{"formula": "niobium telluride NbTe4", "sg": "#124", "xc": "r2SCAN", "volume [Å³ per atom]": 30, "expt.": "volume 28.88 Å³/atom (diffraction)"}
{"formula": "lanthanum palladium gallium silicide LaPdGa2Si", "sg": "#107", "xc": "PET-OMat-S (machine-learned potential)", "formation energy [eV per atom]": -0.8}